## Na<sub>2</sub>C<sub>2</sub>O<sub>4</sub> (disodium oxalate) (Immm)
PBE0 results
calculated band gap: 5.31 eV

## P<sub>4</sub>O<sub>6</sub> (tetraphosphorus hexaoxide) (P2<sub>1</sub>/m)
r2SCAN+D4 results
magnetic moment per atom: 0.00 Bohr magnetons per atom

## CsSrI<sub>3</sub> (cesium strontium iodide) (R-3)
HSE06 results
cell volume per atom: 56.0 Å³/atom

## Ru<sub>7</sub>U<sub>4</sub>Si<sub>6</sub> (Im-3m)
PBE results
magnetic moment per atom: 0.17 Bohr magnetons per atom

## Cu<sub>2</sub>PbO<sub>4</sub> (I4<sub>1</sub>/a)
r2SCANh results
calculated band gap: 0.54 eV

## Bi<sub>2</sub>O<sub>2</sub>Se (bismuth oxyselenide) (Pnma)
r2SCAN+D4 results
cell volume per atom: 20.0 Å³/atom
measured: Bi2O2Se (I4/mmm): volume = 18.49 Å³/atom (diffraction)

## Zn<sub>2</sub>CuCa<sub>2</sub>SbAs<sub>2</sub> (P6<sub>3</sub>/mmc)
HSE06 results
cell volume per atom: 22.3 Å³/atom

## ordered Rb<sub>0.5</sub>K<sub>1.5</sub>PdC<sub>2</sub> (Pm)
r2SCAN+rVV10 results
cell volume per atom: 24.1 Å³/atom